Simulation summary

Formula, Space group, Functional, Average volume per atom [Å³ per atom], lab value
CuAg2TeS3Br, Cm, DFT-PBE, 24.4, -
MgGeN2, P3m1, DFT-PBEsol, 12.0, -
B2 LaMg, -, DFT-PBE, 31.3, volume = 31.17 Å³/atom (diffraction)
BaB6, Pm-3m, DFT-PBE, 11.2, volume = 11.11 Å³/atom (diffraction)